Calculated properties

LAK gives RuO2 (P42/mnm) an average volume per atom of 11 A^3/atom. When it is measured, the volume is 10.45 Å³/atom (diffraction).